In the lab, BaGd2ZnO5 (Pnma) shows a = 12.497, b = 5.776, c = 7.16 Å (diffraction, on the paper's own axes). At the r2SCANh level, the barium gadolinium zinc oxide BaGd2ZnO5 (Pnma) shows a cell parameter a of 12.455 Å, a b of 5.759 Å and a unit cell dimension c of 7.145 Å.
Experimentally, Be3Al2Si6O18 (P6/mcc) has a = 9.21, c = 9.17 Å (beryl, alkali-free natural beryl). According to r2SCAN meta-GGA, Be3Al2Si6O18 (beryllium aluminum silicate) (P6/mcc) has a cell parameter a of 9.215 Å and a unit cell dimension c of 9.212 Å.